Simulation summary

When lanthanum orthoniobate in P4̄m2, no. 115 is calculated with HSE06, the computed direct band gap is 3.394 eV. When LaNbO4 (C2/c) is measured, the optical gap is 4.35 eV (from a fit that allows for excitons, at an unstated temperature, by diffuse reflectance, on a powder).
We ran GW (G0W0 from PBE) on wurtzite beryllia in P6₃mc, no. 186 (uniaxial strain ∥ [0001]: +3%, transverse dimensions constant) and found that its computed direct band gap is 9.911 eV. In experiments on unstrained BeO (P63mc), the band gap is 10.6 eV.
When YInN2 in P4/nmm (-0.75% biaxial strain in the (001) plane) is calculated with PBE, the computed direct band gap is 0.795 eV.
When a 2D sheet of germanium(II) oxide is calculated with LDA, the computed direct band gap is 2.913 eV.
When hafnium zirconate in I4̄m2, no. 119 (using the HfTiO₄ cell parameters) is calculated with HSE06, the computed direct band gap is 6.162 eV.
We ran HSE06@PBE on Al₃InO₆ in Cm, no. 8 and found that its computed direct band gap is 5.073 eV.
We ran HSE06@PBE on γ-trisilicon tetranitride in Fd3̄m, no. 227 ((001) plane strained biaxially by +1%, remaining dimensions unchanged) and found that its computed direct band gap is 4.509 eV. In the lab, unstrained Si3N4 (cubic spinel, Fd-3m) shows a band gap of 4.8 eV (powder, soft X-ray absorption and emission spectroscopy).
We ran HSE06 on HfSi₂O₆ in C222, no. 21 (at 2 gigapascals) and found that its computed direct band gap is 6.944 eV.
When ε-iron monosilicide in P2₁3, no. 198 (biaxially strained by +1% in the (111) plane) is calculated with PBE, the computed direct band gap is 0.160 eV. Experimentally, unstrained FeSi (P213) has a smallest direct gap of 0.08 eV (single crystal, 4.2 K, infrared reflectivity and THz spectroscopy).
When 4H-carborundum ([0001] axis strained uniaxially by -0.5%) is calculated with HSE06@PBE, the computed direct band gap is 4.431 eV. Experiment gives unstrained SiC (3C, F-43m) a smallest direct gap of 6.0 eV (298 K).
We ran HSE06 on ruthenium diselenide in Pnnm, no. 58 and found that its computed direct band gap is 1.972 eV.
When NbBr4 in C2/m (+4.5% biaxial strain in the (100) plane, other dimensions held) is calculated with PBE0, the computed direct band gap is 2.488 eV.
We ran r²SCAN on GeC₂O₆ in C222, no. 21 and found that its computed direct band gap is 4.991 eV.
When Al₂PAs in R3m, no. 160 is calculated with LDA, the computed direct band gap is 2.119 eV.
When a sheet of GaTe is calculated with PBEsol, the computed direct band gap is 1.986 eV.
When AlGaN₂ in P3m1, no. 156 (uniaxial strain ∥ [0001]: -2.25%, transverse dimensions constant) is calculated with r²SCAN, the computed direct band gap is 3.380 eV.